PET-MAD-S 1.6 (machine-learned potential) run on rhombohedral CuAlTi2O6 (R3), -0.75% equibiaxial strain in (0001) finished: E_strained − E_unstrained = 1.651 meV per atom, mean in-plane stress σ_∥ (positive = tensile) = -3.534 GPa
DFT-r2SCAN run on Hf3ZrO8 (P-4m2), -2% biaxial strain in the (100) plane finished: m_e* = 0.98 mₑ
DFT-r2SCAN run on monoclinic ScInSi2O7 (C2) finished: polycrystalline transverse sound velocity = 4.162 km/s, Debye temperature from elastic constants = 609.7 K
DFT-PBE run on tetragonal SiIn (I-4m2), at 0.5 GPa finished: DOS within ~0.2 eV of E_F = 0.470 states/eV per atom, average v_F = 10.36 10⁵ m/s
DFT-PBE run on orthorhombic MgSn2O5 (Cmcm), +2% uniaxial deformation along [010], cell otherwise fixed finished: m_e* = 0.26 mₑ
DFT-PBE run on 1T-PtSSe, +2.4% equibiaxial strain in (0001) (remark: doubtful) finished: DOS within ~0.2 eV of E_F = 0.159 states/eV per atom
MACE-MPA-0 (machine-learned potential) run on ScTaO4 (P-4m2) (remark: without LO-TO splitting) finished: highest-frequency Γ mode without LO–TO splitting = 647 cm^-1
CHGNet 0.3.0 (machine-learned potential) run on cubic CdNi3O4 (Pm-3m), +0.5% uniaxial deformation along [111] finished: atomic volume = 11 Å^3/atom
DFT-PBE run on PtNi3GeSi3 (Pm) finished: DOS within ~0.2 eV of E_F = 0.313 states/eV per atom
PBE+D3(BJ) run on SbNbCl8 (C2/m), at 2 GPa finished: calculated band gap E_g = 0.0 eV
DFT (LDA) run on cubic perovskite KMnF3 (remark: not the ground state) finished: heat of formation = -2.8 eV per atom
DFT-PBEsol run on rhombohedral ordered Mg0.5Zn0.5O (R3m), +1.2% uniaxial deformation along [11-20] finished: calculated E_g^dir = 1.515 eV [experiment: Mg0.5Zn0.5O (alloy, P63mc): band gap = 4.5 eV (film)]
DFT-PBEsol run on cubic TiNiGe (F-43m), in the unit cell of TiNiSn finished: mean nearest-neighbour (NN) spacing = 2.542 Å, mean distance d_avg of the 4 nearest atoms from the Ge site = 2.542 Å
DFT-r2SCAN run on Mg2Cd2STe3 (Pmm2) finished: harmonic average of the effective mass of holes over crystal directions = 0.575 mₑ
GLLB-SC run on ordered InCl0.5Br0.5, isolated sheet, isotropic in-plane strain of +2% finished: harmonic average of the effective mass of holes over crystal directions = 0.626 mₑ
DFT-PBE run on tetragonal Cr4MnB2As (I4/mcm) finished: magnetization M = 0.0 μB/atom
DFT-PBE run on Ag (Im-3m) finished: DOS within ~0.2 eV of E_F = 0.286 states/eV per atom, average v_F = 13.77 10⁵ m/s, relative energy E_rel (reference: R-3m structure) = 27.49 meV per atom
AM05 run on tetragonal KMgScN2 (P-4m2), +0.8% uniaxial deformation along [001] finished: atomic volume = 19 Å^3/atom
DFT-PBEsol run on trigonal ScBN2 (P-3m1) finished: calculated band gap E_g = 0.0 eV
DFT-PBE run on CuO, isolated sheet finished: DOS within ~0.4 eV of E_F = 0.477 states/eV per atom
DFT-PBEsol run on monoclinic AuGaO3 (C2/c) finished: calculated E_g^dir = 1.567 eV
RPBE+D3 run on wurtzite AlSb (P63mc), -1.5% uniaxial deformation along [0001] finished: lowest zone-centre optic mode frequency (negative when imaginary) = 44.27 cm^-1
DFT-PBE run on β-Si3N4 (P63/m) finished: atomic volume = 11 Å^3/atom [experiment: volume = 10.42 Å³/atom (diffraction)]
SevenNet-0+D3(BJ) (machine-learned potential) run on rhombohedral La2LuAlO6 (R-3) (remark: without LO-TO splitting) finished: highest-frequency Γ mode without LO–TO splitting = 701 cm^-1